We ran linear response in r2SCAN on PrPtAl in P-62m and found that its electron-phonon coupling λ is 0.78. We ran DFT-r2SCAN on LaGaSe₂ in #6 and found that its lattice thermal conductivity along a at 300 K by the Boltzmann equation in r2SCAN is 3.05 W/(m K), its lattice thermal conductivity along b at 300 K by the Boltzmann equation in r2SCAN is 3.05 W/(m K), its lattice thermal conductivity along c at 300 K by the Boltzmann equation in r2SCAN is 3.57 W/(m K), its free path beyond which half of the heat is carried at 300 K by the Boltzmann equation in r2SCAN is 25.0 nm, its mean lattice thermal conductivity with one isotope of each element at 300 K by the Boltzmann equation in r2SCAN is 3.21 W/(m K) and its share of the heat-carrying phonons' scattering that is by four-phonon collisions at 300 K by the Boltzmann equation in r2SCAN is 5.9 %. We ran r2SCAN+DMFT at 600 K with a fixed double counting, paramagnetic, from the conductivity under 0.5 eV on L21 Fe₂TiAl (double counting: fixed, kelvin: 600, wavelength: 532) and found that its plasma energy of the conductivity under 0.5 eV by DMFT is 3.44 eV. When α-LiAlO₂ is calculated with DFT-r2SCAN, the density is 3.42 g/cm³, the energy above competing phases is -82 meV/atom and the cohesive energy is 5.68 eV/atom. Measurements on it find a density of 3.41 g/cm³ (α). We ran DFT-r2SCAN on the (110) surface of Nd₂TiO₅ in #62 and found that its surface energy is 0.9 J/m2. When Ag4TeSe2 in C2/m is calculated with DFT-r2SCAN, the shear modulus is 12 GPa and the Young's modulus is 32 GPa. We ran DFT-r2SCAN on the (010) surface of Sc6Co2In in Immm and found that its work function is 2.8 eV. We ran DFT-r2SCAN on BaPd₂S₄ in #11 and found that its lattice thermal conductivity along a at 300 K by the Boltzmann equation in r2SCAN is 2.66 W/(m K), its lattice thermal conductivity along b at 300 K by the Boltzmann equation in r2SCAN is 3.69 W/(m K), its lattice thermal conductivity along c at 300 K by the Boltzmann equation in r2SCAN is 2.18 W/(m K), its free path beyond which half of the heat is carried at 300 K by the Boltzmann equation in r2SCAN is 29.5 nm, its mean lattice thermal conductivity with one isotope of each element at 300 K by the Boltzmann equation in r2SCAN is 2.86 W/(m K) and its share of the heat-carrying phonons' scattering that is by four-phonon collisions at 300 K by the Boltzmann equation in r2SCAN is 7.6 %. When LiAlSnS₄ in #82 is calculated with BSE on r2SCAN, the linear dichroism of the S K edge is 0.10 Mb and the depth of the S K edge's first peak under the conduction band by the Bethe-Salpeter equation is 1.6 eV. When CrTi₃Te₆ in #12 (wavelength: 633, thickness: 10) is calculated with r2SCAN, for the best-conducting or the mean polarisation (remark: above a zero of ε1 at 0.76 eV that is too damped to count), the energy of the lowest plasmon for the best-conducting or the mean polarisation is 17.34 eV. We ran DFT-r2SCAN on MgHgSe₂ in #122 and found that its density is 5.73 g/cm³, its energy above competing phases is 17 meV/atom and its cohesive energy is 2.66 eV/atom. We ran DFT-r2SCAN on Sm3(BO3)S3 in P-1 (remark: 4f levels left out) and found that its calculated band gap is 1.8 eV. When Sc2Pt4GaGe in P4/mmm is calculated with r2SCAN, from the optical spectrum, the plasma energy of the free electrons is 3.31 eV. When AlSb in F-43m is calculated with HSEsol, the calculated band gap is 1.7 eV. Measurements on it find a band gap of 1.6 eV. We ran r2SCAN+rVV10 on the (01-12) surface of Ag₆MnCl₁₂ in #148 and found that its work function is 6.7 eV. We ran AMSET (on r2SCAN's bands) on Ag₂ZnSiS₄ in #7 and found that its mobility of electrons in the photodiode is 173.8 cm²/(V s) and its mobility of holes in the photodiode is 16.5 cm²/(V s). When the (110) surface of NaAu₄In₂ in #140 is calculated with DFT-r2SCAN, the surface energy is 0.6 J/m2. We ran Boltzmann equation in the hybrid HSE06 on ZnInAsTe in #160 and found that its share of the lattice thermal conductivity that is tunnelling between modes at 300 K by the Boltzmann equation in HSE06 is 0.49 %, its ratio of the best direction's lattice thermal conductivity to the worst's at 300 K by the Boltzmann equation in HSE06 is 1.22, its lattice thermal conductivity in its worst direction at 300 K by the Boltzmann equation in HSE06 is 10.90 W/(m K), its mean width of the phonons, as a share of their frequency, at 300 K by the Boltzmann equation in HSE06 is 1.46 % and its mean lattice thermal conductivity in HSE06 at 300 K is 12.49 W/(m K). When Ca₉Bi₃N₂ in #164 is calculated with DFT-r2SCAN, the volume is 26 Å³/atom. When GdMnSi in #129 is calculated with r2SCAN+DMFT at 600 K with a fixed double counting, paramagnetic, from the conductivity under 0.5 eV, the plasma energy of the conductivity under 0.5 eV by DMFT is 3.32 eV. We ran DFT-r2SCAN on RbLa₂Ti₂NbO₁₀ in #99 and found that its net magnetic moment is 0.0 μB/atom. We ran Meep, on r2SCAN on C16 Zr2Ni in I4/mcm and found that its contrast of the mask's dense lines is 92.4 % and its mask's difference in best focus between two pitches is 12.2 nm. We ran r2SCAN+rVV10 on AgMg₂InTe₄ in #31 and found that its density is 4.85 g/cm³, its energy above competing phases is 12 meV/atom and its cohesive energy is 3.10 eV/atom. We ran DFT-PBEsol on Mg2VRh5B2 in P4/mbm and found that its formation energy is -0.5 eV/atom.